r2SCAN run on lithium hexafluoroferrate (C2/m) finished: net spin moment = 0.00 μ_B/atom
r2SCAN+U run on potassium chromium chloride KCrCl₂ (I4/mcm) finished: mass density = 2.77 g/cm^3
PBE run on intermetallic Pu₂RuCd (P4/mmm) finished: V/N = 22.7 Å³/atom
r2SCAN run on rubidium praseodymium oxide RbPrO₂ (R3̄m) finished: V/N = 19.3 Å³/atom
HSE06 run on rubidium thallium lutetium fluoride Rb₂TlLu₂F₉ (P3̄m1) finished: calculated electronic band gap = 6.63 eV
r2SCANh run on rubidium potassium niobium oxide RbKNb₂O₆ (Imm2), nonmagnetic calculation finished: V/N = 13.3 Å³/atom
r2SCAN run on ZnBe2N2 (I-4m2) finished: formation energy = -0.80 eV per atom
r2SCAN run on intermetallic Fe₂VAl (Cmcm) finished: V/N = 11.3 Å³/atom
r2SCAN run on praseodymium iron oxide PrFeO₃ (I4/mmm) (remark: 4f levels left out) finished: calculated electronic band gap = 1.73 eV; vs experimental value: PrFeO3 (Pnma): band gap = 1.99 eV (powder, diffuse reflectance)
r2SCAN run on chromium monogermanide (Pnma), nonmagnetic calculation finished: V/N = 13.8 Å³/atom
r2SCAN with independent particles and HSE06's gap run on strontium hexafluorozirconate (Cmme), gap: HSE06, wavelength: 589, thickness: 500 finished: high-frequency dielectric constant ε∞ in the independent-particle approximation = 2.34
r2SCAN run on lanthanum indate (R3c) finished: energy relative to competing phases = 33 meV atom⁻¹
r2SCAN+rVV10 run on dysprosium lutetium sulfide DyLuS₃ (R32) finished: mass density = 5.93 g/cm^3, energy relative to competing phases = 30 meV atom⁻¹
r2SCAN run on yttrium platinum silicide YPtSi (P2₁3) finished: calculated electronic band gap = 0.00 eV
PBE run on Cs2CaBi3 (P63/mmc) finished: formation energy = -0.49 eV per atom
r2SCAN+rVV10 run on ReLiO₂F₄ (P4̄2₁m) finished: formation energy = -2.45 eV per atom
r2SCAN run on intermetallic Mn₂Zn (I4/mmm) finished: net spin moment = 0.00 μ_B/atom
r2SCAN+D4 run on tungsten trioxide (P2₁2₁2₁) finished: V/N = 13.0 Å³/atom; vs experimental value: WO3 (P21/c): volume = 13.22 Å³/atom (diffraction)
r2SCAN run on lanthanum zirconium titanium antimonide La₂ZrTiSb₂ (P4̄m2) finished: mass density = 6.67 g/cm^3, energy relative to competing phases = 115 meV atom⁻¹, E_coh = 4.80 eV per atom, N(EF) = 0.67 per eV per atom
r2SCAN run on chlorargyrite (silver chloride) finished: electronic part of the relative permittivity at the r²SCAN level = 4.60; vs experimental value: electronic permittivity = 4
r2SCAN+rVV10 run on silver antimony selenide (R3̄m) finished: formation energy = -0.22 eV per atom; vs experimental value: AgSbSe2 (Fm-3m): formation enthalpy = -91 kJ/mol (298 K, EMF)
r2SCAN+rVV10 run on thallium niobium sulfide TlNbS₃ (Pnma) finished: mass density = 5.71 g/cm^3, energy relative to competing phases = 1 meV atom⁻¹, E_coh = 4.59 eV per atom
PBE run on zirconium tungsten carbide ZrW₄C₅ (R3̄m) finished: mass density = 13.56 g/cm^3, E_coh = 8.12 eV per atom, N(EF) = 0.20 per eV per atom
PBE run on tantalum rhenium nickel boride Ta₇Re₃Ni₆B₂ (Amm2) finished: mass density = 14.88 g/cm^3, energy relative to competing phases = 29 meV atom⁻¹, E_coh = 7.20 eV per atom, N(EF) = 0.39 per eV per atom